Compound  Symmetry  Case  Theory  Cell volume per atom [Å3/atom]  expt.
Au3InSn4  P-3m1  -  PET-MAD-S 1.6 (machine-learned potential)  25  -
PbZrO3  Amm2  -1% biaxial strain in the (001) plane  PET-OMat-S (machine-learned potential)  15  unstrained PbZrO3 (Amm2): volume = 14.36 Å³/atom (diffraction)
Sr2HfTiO6  Amm2  +1.5% biaxial strain in the (001) plane  DFT (LDA)  13  -
CrNiSe2  P-3m1  -  DFT-PBE  17  -
Ga4PN3  P-43m  -  PET-OMAD-S (machine-learned potential)  13  -
HfZrCl8  P2  -  PET-OMAD-S+D3(BJ) (machine-learned potential)  26  -
cubic perovskite SrTiO3  -  +2.4% equibiaxial strain in (001)  PBE+U  13  unstrained SrTiO3 (Pm-3m): volume = 11.91 Å³/atom (diffraction)
Co3NiSi8  Cmmm  -1.5% biaxial strain in the (001) plane  MACE-MPA-0 (machine-learned potential)  13  -